GeSnSi2O8 (space group P3) by MACE-MPA-0+D3(BJ) (machine-learned potential) -> V/N 18 Å³/atom
HfSiO4 (space group I41/amd) by MACE-MPA-0 (machine-learned potential) -> V/N 11 Å³/atom; vs measured: volume 10.73 Å³/atom (diffraction)